First-principles data

When hexagonal BP (space group P6_3/mmc) is calculated with r2SCAN+rVV10, the largest normal-mode wavenumber at the simulation cell's Brillouin-zone center is 975.2 cm-1. We ran HSE06+D3(BJ) on trigonal Mo2WS5Te (space group P3m1) and found that its effective mass of electrons is 0.53 m0. We ran SevenNet-0+D3(BJ) (machine-learned potential) on Rb4Li2BiSb (space group Amm2) and found that its bulk elastic modulus is 13 GPa. When Ge5S3Se2 (space group Immm) is calculated with MACE-MPA-0 (machine-learned potential), the min. optical phonon freq. at Γ (imag. as negative) is -99.75 cm-1. When trigonal RhSrO6I (space group P312) is calculated with DFT (r2SCAN), the min. optical phonon freq. at Γ (imag. as negative) is 128.7 cm-1. When LiSO3F (space group C2/m) is calculated with rVV10, the min. optical phonon freq. at Γ (imag. as negative) is 10.25 cm-1. We ran DFT (LDA) on SrNbNiAs2 (space group I-4m2) and found that its density of states N(E) averaged over approximately EF ± 0.2 eV is 0.824 states/eV per atom. We ran DFT (r2SCAN) on tetragonal MoTaN (space group P4/nmm) (remark: without LO-TO splitting) and found that its highest phonon wavenumber at q = 0 (without LO–TO splitting) is 591 cm-1. When rhombohedral ordered Cd0.4Hg0.4Zn0.2S (space group R3m) ((0001) plane strained biaxially by +1.5%) is calculated with PET-OMAD-S (machine-learned potential), the min. optical phonon freq. at Γ (imag. as negative) is 20.07 cm-1. We ran DFT (r2SCAN) on tetragonal PbSi5C6 (space group P-4m2) and found that its atomic volume is 11.4 Å3/atom. When hexagonal TaLiTe2 (space group P6_3/mmc) is calculated with DFT (r2SCAN), the min. optical phonon freq. at Γ (imag. as negative) is 30.65 cm-1. We ran hybrid DFT (HSE06) on trigonal V2HfSiC4 (space group P3m1) (constrained to the HfCr2SiC4 lattice) (remark: without LO-TO splitting) and found that its highest phonon wavenumber at q = 0 (without LO–TO splitting) is 782 cm-1. We ran DFT (PBEsol) on Cd2Pb2ZnSe5 (space group R3m) (remark: without LO-TO splitting) and found that its highest phonon wavenumber at q = 0 (without LO–TO splitting) is 205 cm-1. We ran DFT (r2SCAN) on orthorhombic Cu2AgPS4 (space group Pmn2_1) (uniaxial strain ∥ [010]: +1.6%) and found that its distance from Cu to its farthest first-shell neighbor is 2.318 Å and its ⟨ε⊥⟩ is -0.497 %. We ran DFT (PBEsol) on cubic Be4SeO3 (space group P-43m) and found that its polycrystalline shear wave velocity is 5.243 km/s and its θD from the mean sound velocity is 826.8 K. In experiments on AgAlO2 (Pna21), the optical gap is 2.95 eV (at an unstated temperature, on a powder). We ran TASK on AgAlO2 (space group I-42d) and found that its calculated VBM–CBM gap is 1.93 eV. When orthorhombic Ni5Ir (space group Cmmm) ((010) plane strained biaxially by -2.25%) is calculated with r2SCAN+rVV10, the density of states N(E) averaged over approximately EF ± 0.2 eV is 1.109 states/eV per atom, the spin polarisation near the Fermi level is -67.48 % and the maximum local spin moment is 0.847 μ_B. When hexagonal NaCsTe (space group P-6m2) is calculated with DFT (PBEsol), the orientationally averaged refractive index in the long-wavelength limit is 2.094. We ran MACE-MPA-0 (machine-learned potential) on Cu2ZnSiS2Se2 (space group Fmm2) (-2% biaxial strain in the (001) plane) and found that its min. optical phonon freq. at Γ (imag. as negative) is 70.02 cm-1. When tetragonal Ta4C (space group I4_1/amd) is calculated with DFT (PBEsol), the atomic volume is 15.4 Å3/atom. When monoclinic ordered Sr2Sn0.5Ge0.5O4 (space group C2/m) is calculated with DFT (PBEsol), the ⟨dNN⟩ (Ge site, 6-fold coordination) is 1.907 Å. When trigonal Al3In3As2Sb4 (space group P3m1) is calculated with MS0, the ΔHf is -0.23 eV atom⁻¹. We ran HSE06+SOC on monoclinic PuCs2BrCl5 (space group Cm) (remark: doubtful: it includes the strain energy of another functional's geometry) and found that its ΔE_mix vs. P-3m1 Cs2PuCl6 and P-3m1 Cs2PuBr6 is 1.892 meV/atom. When tetragonal RuNbTa2 (space group P4/mmm) ((100) plane strained biaxially by -0.75%) is calculated with DFT (PBEsol), the atomic volume is 16.2 Å3/atom.